At the PBEsol level, orthorhombic Mn5FeGe2 (#38) ([100]–[010] shear strain: +1.5%) shows a total magnetic moment per atom of 1.15 μB per atom.
At the r²SCAN level, hexagonal KNiZn3F9 (#188) shows a total magnetic moment per atom of 0.14 μB per atom.
At the PBE level, orthorhombic VNbO4 (#65) (+1% isotropic strain within the (010) plane) shows a total magnetic moment per atom of 0.31 μB per atom.
According to LDA, trigonal LiRu3S6 (#164) has a total magnetic moment per atom of 0.00 μB per atom.
According to r2SCAN+rVV10, FeCoB2 (P21/m) (+3% uniaxial strain along [100]) (remark: doubtful) has a total magnetic moment per atom of 0.28 μB per atom.
According to PBE, monoclinic PdFe (#12) (constrained to the NiFe lattice) has a total magnetic moment per atom of 1.49 μB per atom. As measured, unstrained Fe0.5Pd0.5 (alloy, Fm-3m) has a saturation moment per atom of 1.586 μB.
At the PBEsol level, MnFe4Co3 (Pm) shows a total magnetic moment per atom of 2.16 μB per atom.
According to LAK, CrVO4-type PVO4 (ferromagnetic) has a total magnetic moment per atom of 0.33 μB per atom.
According to PBEsol, orthorhombic CrSnO4 (#65) has a total magnetic moment per atom of 0.33 μB per atom.
At the PBE+U level, rhombohedral InFeO3 (#161) (ferromagnetic (0001) sheets with alternating magnetization) shows a total magnetic moment per atom of 0.00 μB per atom.
At the LDA level, tetragonal La2TiFeO6 (#123) shows a total magnetic moment per atom of 0.08 μB per atom.
According to PBEsol, hexagonal MgFe6Ga6 (#191) (remark: doubtful) has a total magnetic moment per atom of 0.83 μB per atom.
According to PBEsol, L10 PtMn ([100]–[001] shear strain: +4.5%) has a total magnetic moment per atom of 0.00 μB per atom.
At the PBE level, trigonal Ni2Pd (#164) (remark: doubtful) shows a total magnetic moment per atom of 0.00 μB per atom.
According to LAK, trigonal CoPtCu (#156) (+1.6% isotropic strain within the (0001) plane) has a total magnetic moment per atom of 0.76 μB per atom.
At the PBE level, cubic Zr6Fe16GeSi6 (#225) shows a total magnetic moment per atom of 0.20 μB per atom.
According to PBEsol, monoclinic Bi2RuFeO6 (#12) has a total magnetic moment per atom of 0.48 μB per atom.
According to r²SCAN, tetragonal Mn3Co3Pt2 (#99) (+1.2% strain applied along the [110] axis) (remark: not the ground state) has a total magnetic moment per atom of 2.27 μB per atom.
At the r²SCAN level, monoclinic Cd2V2O7 (#12) shows a total magnetic moment per atom of 0.00 μB per atom.
According to PBEsol, rhombohedral ordered CuGe0.5Si0.5O3 (#146) has a total magnetic moment per atom of 0.20 μB per atom.
According to PBE, tetragonal CuMnSb (#119) (-1% strain applied along the [110] axis) has a total magnetic moment per atom of 0.00 μB per atom.
At the PBEsol level, tetragonal MnCo7 (#123) (+2.4% isotropic strain within the (001) plane) shows a total magnetic moment per atom of 1.41 μB per atom.
At the WC level, tetragonal Ag2FeGeTe4 (#121) (remark: not the ground state) shows a total magnetic moment per atom of 0.43 μB per atom.
At the PBE level, rhombohedral Nb4V2Ir6Zn (#166) shows a total magnetic moment per atom of 0.00 μB per atom.